DFT results

Calculations on ordered TiPtSi₀.₅Ge₀.₅ [#115] ((1,1) superlattice) with PET-OMAD-S+D3(BJ) (machine-learned potential) yield a mean atomic volume of 16.4 Å^3/atom.

Calculations on Nb2TiCN2 [Pm] with AM05 yield a density of states N(E) averaged over approximately E_F ± 0.4 eV of 0.462 states/eV per atom.

Calculations on Co₂PdPtNi₂ [#156] ((1,1) superlattice) with DFT-PBE yield a calculated energy band gap of 0.00 eV.

Calculations on ordered NiPtGe₀.₅Si₁.₅ [#6] ((2,2) superlattice) with DFT (LDA) yield a density of states N(E) averaged over approximately E_F ± 0.4 eV of 0.281 states/eV per atom.

With PBE+D3(BJ), we obtain for ordered W₀.₅Mo₀.₅SSe [#156] a calculated energy band gap of 0.73 eV. Experiment gives W0.5Mo0.5SSe (alloy, P63/mmc) an optical gap of 1.74 eV (nanostructure, UV-Vis absorbance).

Calculations on a 2D sheet of Bi₂Se₂Te (2L, θ = 180°, Se atop Se) with r²SCAN+D3(BJ) yield an IP of 5.98 eV.

Calculations on NiAs-type chromium monotelluride with DFT-PBE (remark: doubtful: it includes the strain energy of another functional's geometry) yield an E_f of 0.00 eV atom⁻¹.

Calculations on ordered Zn₀.₅Cd₀.₅O [#123] with DFT-PBEsol yield a density of states N(E) averaged over approximately E_F ± 0.4 eV of 0.042 states/eV per atom.

Calculations on GaAlSiO [P3m1] with DFT-PBEsol yield a ρ of 3.323 g/cm^3, a mean distance to the closest neighbouring atom of 2.062 Å, a cell length a of 3.847 Å, a unit-cell parameter c of 5.490 Å and an average nearest-neighbor distance around Si (CN = 4) of 2.412 Å.

Calculations on CsLuSeS [#11] ((2,2) superlattice) with SevenNet-l3i5 (machine-learned potential) yield a bulk modulus K of 38 GPa.

Calculations on TiGaAl₂As₄ [#115] with rVV10 yield a largest atomic spin magnetic moment of 0.720 μB.

With hybrid DFT (HSE06), we obtain for a 2D sheet of ordered AlSe₀.₅S₀.₅ (parallel-stacked bilayer with Se in the hollow position) (remark: doubtful) an IP of 6.39 eV.

Calculations on ordered In₀.₅Ga₀.₂₅Al₀.₂₅As₀.₅P₀.₅ [#25] ((1,1) superlattice) with PET-MAD-S 1.6 (machine-learned potential) yield a mean atomic volume of 24.2 Å^3/atom.

Calculations on a 2D sheet of ScGe₂SbS₅ (bilayer, 0° twist, S atop Sc) with r²SCAN+rVV10 yield a cell length a of 3.803 Å, a mean distance to the closest neighbouring atom of 2.625 Å, an out-of-plane distance between the outermost atoms of 27.80 Å and an interlayer separation d (center to center) of 15.41 Å.

With DFT (r2SCAN), we obtain for a 2D sheet of titanium diselenide (parallel-stacked bilayer with Se directly above non-interfacial Se) a density of states N(E) averaged over approximately E_F ± 0.2 eV of 0.238 states/eV per atom.

With DFT (r2SCAN), we obtain for Mo₂AsPO [#10] ((1,1) superlattice) a density of states N(E) averaged over approximately E_F ± 0.4 eV of 0.624 states/eV per atom.

Calculations on CdHgSSe [P222] (2 + 2 superlattice) with DFT-PBE yield a mean atomic volume of 28.4 Å^3/atom.

With PBE+D3(BJ), we obtain for a sheet of TlGaSeTe (two layers, turned 180°, Te over Se) a bilayer E_bind per unit area of 0.199 J/m².

Calculations on ordered Cd₀.₂₅Hg₀.₂₅Zn₀.₅S₀.₅Se₀.₅ [#156] ((3,3) superlattice) with DFT-PBEsol yield a hole effective mass m_h* harmonically averaged over directions of 0.236 m0.

With PET-OMat-S (machine-learned potential), we obtain for CoPtNi [#44] a mean atomic volume of 12.6 Å^3/atom.

With DFT-PBE, we obtain for a 2D sheet of VTeSe (bilayer, 0° twist, Se atop Te) (remark: doubtful) a density of states N(E) averaged over approximately E_F ± 0.2 eV of 0.347 states/eV per atom and a spin polarisation near the Fermi level of -18.92 %.

With HSEsol, we obtain for Cd4SSe2Te [Pmmm] a calculated energy band gap of 0.00 eV.

With DFT (r2SCAN), we obtain for CsLaHfZrO₆ [#8] ((1,1) superlattice) an E_f of -3.45 eV atom⁻¹.

Calculations on ordered Ta₀.₅Nb₀.₅As₀.₅P₀.₅ [#25] ((1,1) superlattice) with MACE-MPA-0 (machine-learned potential) yield a VRH shear modulus G of 111.4 GPa and a Young's modulus E in the Hill approximation of 282.5 GPa.